Calculated properties

At the PET-OMAD-S (machine-learned potential) level, Pb3SnTe4 (P4/mmm) shows an average volume per atom of 32.9 Å³ per atom.
According to LDA, InSbSeTe2 (R3m) has an average volume per atom of 27.9 Å³ per atom.
At the PBE level, Co8Zn2Al3 (R3c) shows an average volume per atom of 12.0 Å³ per atom.
According to PBE, C15 ZrZn2 has an average volume per atom of 16.5 Å³ per atom. In the lab, it shows a volume of 16.86 Å³/atom (diffraction).